Simulation summary

At the r2SCAN+D3(BJ) level, ordered Zr₁.₅Ti₁.₅Te₂ (Amm2) shows a density of states within about 0.4 eV of the Fermi level of 0.665 states/eV per atom, a highest zone-centre vibration of the computed cell of 249.7 cm⁻¹ and an energy of mixing from Zr3Te2 and Ti3Te2 in the I4/mmm structure of 41.97 meV/atom. At the hybrid DFT (HSE06) level, Mg7Se2Te5 (R3m) shows a formation energy of -1.13 eV per atom. At the DFT (PBEsol) level, ilmenite NiTiO₃ (uniaxial strain ε = +1.5% along [11̄00]) (remark: not the ground state) shows a largest spin moment on one atom of 1.507 μB, an energy relative to the unstrained cell of 1.513 meV/atom and a uniaxial stress, positive in tension of 3.315 GPa. As measured, unstrained NiTiO3 (trigonal, R-3) has an ordered moment of 2.2 μB (for Ni, 4.2 K). According to SG4, V3NbRu2 (P4/mmm) has a formation energy of -0.19 eV per atom. At the DFT (PBEsol) level, C1 Hf1 N3 Zr3 (P4mm) shows an elastic constant C33 of 576.0 GPa, an elastic constant C44 of 143.9 GPa, a Poisson's ratio (Hill average) of 0.231, a longitudinal speed of sound in a polycrystal of 7.494 km/s, a transverse speed of sound in a polycrystal of 4.431 km/s and an elastic Debye temperature of 639.5 K. According to DFT (PBEsol), Ga1 Tl2 Zr1 (I4/mmm) has a volume of 21.3 Å³ per atom. At the DFT (LDA) level, Cu1 Mg1 O2 (Cmme) shows a formation energy of -1.90 eV per atom. According to rev-vdW-DF2, Al1 In1 S3 (R3m) (+2.25% (0001) biaxial strain) has an energy relative to the unstrained cell of 8.403 meV/atom and a mean in-plane stress, positive in tension of 2.678 GPa. According to DFT (PBEsol), pyrite-type PbO2 (Pa-3) (remark: without LO-TO splitting) has a highest zone-center phonon of 535 cm⁻¹. Measurements on PbO2 (P42/mnm) find a highest zone-centre phonon of 653 cm⁻¹ (Raman). At the AM05 level, Hf2 N4 Nb1 Zr1 (P3m1) shows a density of states within about 0.2 eV of the Fermi level of 0.351 states/eV per atom. At the MACE-MPA-0 (machine-learned potential) level, CaZn4O5 (I4/mmm) shows a volume of 11.1 Å³ per atom. According to PET-MAD-S 1.6 (machine-learned potential), Cu1 La1 P1 (I4₁md) has a shear modulus (Hill average) of 47.49 GPa, a Young's modulus (Hill average) of 121.0 GPa, an elastic constant C11 of 138.3 GPa, an elastic constant C12 of 66.20 GPa, an elastic constant C13 of 57.52 GPa and an elastic constant C33 of 163.6 GPa.